| formula | symmetry | method | result | experiment |
|---|---|---|---|---|
| ZrSi<sub>2</sub> | P6/mmm | r2SCAN+rVV10 | cell volume per atom 16.5 Å³ per atom | ZrSi2 (Cmcm): volume = 16.79 Å³/atom (diffraction) |
| SrAg<sub>2</sub>Se<sub>2</sub> | P-3m1 | vdW-DF3-opt1 | wavenumber of the lowest-lying optical phonon at the Brillouin zone centre (negative if imaginary) 54.60 cm^-1 | - |
| VNIBr<sub>3</sub> | P-1 | PET-MAD-S 1.6+D3(BJ) (machine-learned potential) | bulk modulus B<sub>0</sub> 14 GPa | - |
| B<sub>3</sub>Al<sub>2</sub>P<sub>4</sub>As | R3m | r²SCAN | DOS near E<sub>F</sub> (about ±0.2 eV) 0.069 states/eV per atom | - |